## PbHfO2S [P4/mmm]
DFT (PBE) results
theoretical density: 8.453 g/cm³
⟨dNN⟩: 2.340 Å
a-axis length: 4.127 Å
c-axis lattice parameter: 5.188 Å
mean distance d_avg of the 2 nearest atoms from the Hf site: 2.063 Å

## LiLaZn4Ge4 [P4mm]
DFT (PBEsol) results
theoretical density: 6.161 g/cm³
⟨dNN⟩: 2.604 Å
a-axis length: 4.231 Å
c-axis lattice parameter: 10.51 Å
avg. 1NN shell distance (Zn site): 2.536 Å

## Mg1 O3 Zn2 [P3m1, No. 156], P3m1 order with 17% unlike pairs
DFT (PBEsol) results
theoretical density: 4.737 g/cm³
⟨dNN⟩: 1.973 Å
a-axis length: 3.254 Å
c-axis lattice parameter: 15.52 Å

## C2 Hg1 Sc1 [P4/nmm, No. 129]
DFT (PBE) results
theoretical density: 6.687 g/cm³
⟨dNN⟩: 1.840 Å
a-axis length: 3.675 Å
c-axis lattice parameter: 9.911 Å
mean distance d_avg of the 8 nearest atoms from the Hg site: 2.987 Å

## N4 Nb3 Ta1 [Pmm2, No. 25]
DFT (PBE) results
theoretical density: 9.777 g/cm³
⟨dNN⟩: 2.225 Å
a-axis length: 2.911 Å
unit cell dimension b: 2.913 Å
c-axis lattice parameter: 10.33 Å
mean distance d_avg of the 6 nearest atoms from the N site: 2.239 Å

## MoVS4 [P-6m2]
PBE+D3(BJ) results
theoretical density: 4.522 g/cm³
⟨dNN⟩: 2.369 Å
a-axis length: 3.143 Å
c-axis lattice parameter: 11.81 Å
mean distance d_avg of the 6 nearest atoms from the Mo site: 2.396 Å

## Ge2 S8 Si1 Zr1 [C2/m, No. 12]
DFT-LDA results
theoretical density: 3.900 g/cm³
⟨dNN⟩: 2.315 Å
a-axis length: 11.09 Å
unit cell dimension b: 7.307 Å
c-axis lattice parameter: 5.475 Å
interaxial angle β in the conventional cell: 90.80 deg

## Ca1 O6 Pb1 Ru2 [I-42m, No. 121]
DFT (PBEsol) results
theoretical density: 7.769 g/cm³
⟨dNN⟩: 2.069 Å
a-axis length: 5.441 Å
c-axis lattice parameter: 7.877 Å
mean distance d_avg of the 8 nearest atoms from the Ca site: 2.553 Å

## Hf1 S6 Zr2 [P-3m1, No. 164]
DFT-LDA results
theoretical density: 5.673 g/cm³
⟨dNN⟩: 2.517 Å
a-axis length: 4.662 Å
c-axis lattice parameter: 8.602 Å
mean distance d_avg of the 4 nearest atoms from the S site: 2.666 Å

## rock-salt cadmium sulfide
DFT (PBE) results
theoretical density: 5.811 g/cm³
⟨dNN⟩: 2.743 Å
a-axis length: 5.487 Å
mean distance d_avg of the 6 nearest atoms from the Cd site: 2.743 Å
experimental value: a = 5.464 Å (powder); CdS (phase not stated): density = 4.82 g/cm³ (single crystal, hexagonal, class 6mm)

## Ba1 Cl1 P1 Sr1 [P4/mmm, No. 123]
DFT (PBEsol) results
theoretical density: 3.995 g/cm³
⟨dNN⟩: 3.115 Å
a-axis length: 4.409 Å
c-axis lattice parameter: 6.230 Å
mean distance d_avg of the 6 nearest atoms from the P site: 3.117 Å

## Ba2 Hg1 O6 Te1 [Fm-3m, No. 225]
DFT (PBEsol) results
theoretical density: 7.665 g/cm³
⟨dNN⟩: 2.188 Å
a-axis length: 8.460 Å
mean distance d_avg of the 6 nearest atoms from the Hg site: 2.288 Å

## elpasolite K2NaCrF6
DFT (PBE) results
theoretical density: 2.992 g/cm³
⟨dNN⟩: 2.175 Å
a-axis length: 8.402 Å
mean distance d_avg of the 6 nearest atoms from the Cr site: 1.932 Å
experimental value: a = 8.266 Å (elpasolite, X-ray diffraction)

## In2Ga3Sb3N8 [Pm]
r2SCAN meta-GGA results
theoretical density: 6.329 g/cm³
⟨dNN⟩: 2.005 Å
a-axis length: 6.928 Å
unit cell dimension b: 3.329 Å
c-axis lattice parameter: 10.43 Å
interaxial angle β in the conventional cell: 91.52 deg

## Au2 Ga2 Se3 Te1 [P3m1, No. 156]
PBE+D3(BJ) results
theoretical density: 7.614 g/cm³
⟨dNN⟩: 2.514 Å
a-axis length: 3.809 Å
c-axis lattice parameter: 15.59 Å
mean distance d_avg of the 4 nearest atoms from the Au site: 2.579 Å

## ThAsTe [P4/nmm]
r2SCAN meta-GGA results
theoretical density: 8.677 g/cm³
⟨dNN⟩: 3.116 Å
a-axis length: 4.338 Å
c-axis lattice parameter: 8.841 Å
mean distance d_avg of the 8 nearest atoms from the As site: 3.051 Å

## wurtzite GaP [P63mc]
DFT (PBE) results
theoretical density: 4.008 g/cm³
⟨dNN⟩: 2.381 Å
a-axis length: 3.881 Å
c-axis lattice parameter: 6.396 Å
mean distance d_avg of the 4 nearest atoms from the P site: 2.384 Å
experimental value: GaP (P63mc): a = 3.842, c = 6.335 Å (nanostructure, synchrotron X-ray diffraction); GaP (zincblende, F-43m): density = 4.13 g/cm³ (300 K)

## Cd1 Cl2 F2 K2 [I4/mmm, No. 139]
DFT (PBEsol) results
theoretical density: 2.789 g/cm³
⟨dNN⟩: 2.359 Å
a-axis length: 5.242 Å
c-axis lattice parameter: 12.98 Å
mean distance d_avg of the 2 nearest atoms from the Cd site: 2.143 Å

## pyrochlore lanthanum hafnate
DFT (PBE) results
theoretical density: 7.807 g/cm³
⟨dNN⟩: 2.170 Å
a-axis length: 10.83 Å
mean distance d_avg of the 8 nearest atoms from the La site: 2.576 Å
experimental value: density = 7.84 g/cm³ (pyrochlore), a = 10.792 Å (polycrystal, 295 K, synchrotron X-ray diffraction)

## Co3 Mo3 Ta2 [Amm2, No. 38]
DFT (PBE) results
theoretical density: 11.79 g/cm³
⟨dNN⟩: 2.582 Å
a-axis length: 4.384 Å
unit cell dimension b: 5.217 Å
c-axis lattice parameter: 10.18 Å
mean distance d_avg of the 12 nearest atoms from the Ta site: 2.776 Å

## ScInN2 [P3m1]
DFT (PBE) results
theoretical density: 5.103 g/cm³
⟨dNN⟩: 2.129 Å
a-axis length: 3.563 Å
c-axis lattice parameter: 5.557 Å
avg. 1NN shell distance (In site): 2.176 Å

## TiW [Pm-3m]
DFT (PBE) results
theoretical density: 11.99 g/cm³
⟨dNN⟩: 2.752 Å
a-axis length: 3.178 Å
min. NN distance for W: 2.752 Å

## ScGaAs2 [R-3m]
DFT (PBEsol) results
theoretical density: 5.632 g/cm³
⟨dNN⟩: 2.674 Å
a-axis length: 3.751 Å
c-axis lattice parameter: 19.20 Å
mean distance d_avg of the 6 nearest atoms from the As site: 2.693 Å

## Li2TaNbSe6 [P4/m]
DFT (PBEsol) results
theoretical density: 5.664 g/cm³
⟨dNN⟩: 2.591 Å
a-axis length: 6.678 Å
c-axis lattice parameter: 5.005 Å
mean distance d_avg of the 2 nearest atoms from the Se site: 2.530 Å

## Y3AlN4 [R-3m]
DFT (PBE) results
theoretical density: 5.506 g/cm³
⟨dNN⟩: 2.343 Å
a-axis length: 3.358 Å
c-axis lattice parameter: 32.41 Å
mean distance d_avg of the 6 nearest atoms from the Al site: 2.236 Å

## Zr8Al2C3N3 [P-3m1]
DFT (PBE) results
theoretical density: 6.089 g/cm³
a-axis length: 3.286 Å
avg. 1NN shell distance (Zr site): 2.309 Å

## BAl2Sb3 [P3m1]
DFT (PBEsol) results
theoretical density: 4.668 g/cm³
⟨dNN⟩: 2.474 Å
a-axis length: 4.131 Å
c-axis lattice parameter: 10.35 Å
avg. 1NN shell distance (Sb site): 2.538 Å

## Cu3ZnS4 [P3m1]
r2SCAN meta-GGA results
theoretical density: 4.476 g/cm³
⟨dNN⟩: 2.252 Å
a-axis length: 3.671 Å
c-axis lattice parameter: 12.21 Å
mean distance d_avg of the 4 nearest atoms from the Cu site: 2.251 Å

## zinc-blende CdTe [F-43m]
DFT (PBE) results
theoretical density: 5.497 g/cm³
⟨dNN⟩: 2.866 Å
a-axis length: 6.619 Å
mean distance d_avg of the 4 nearest atoms from the Te site: 2.866 Å
experimental value: density = 5.86 g/cm³ (cubic), a = 6.48 Å (β, cubic)

## Pt1 Si1 V1 [F-43m, No. 216]
r2SCAN meta-GGA results
theoretical density: 9.361 g/cm³
⟨dNN⟩: 2.509 Å
a-axis length: 5.794 Å
mean distance d_avg of the 8 nearest atoms from the Pt site: 2.509 Å

## Ga1 In5 N6 [Amm2, No. 38]
r2SCAN meta-GGA results
theoretical density: 7.063 g/cm³
⟨dNN⟩: 2.100 Å
a-axis length: 4.850 Å
unit cell dimension b: 3.674 Å
c-axis lattice parameter: 19.21 Å
mean distance d_avg of the 5 nearest atoms from the In site: 2.260 Å

## Ca1 Eu1 O6 Ti2 [P4/mmm, No. 123]
DFT (PBEsol) results
theoretical density: 5.531 g/cm³
⟨dNN⟩: 2.088 Å
a-axis length: 3.862 Å
c-axis lattice parameter: 7.725 Å
mean distance d_avg of the 12 nearest atoms from the Ca site: 2.733 Å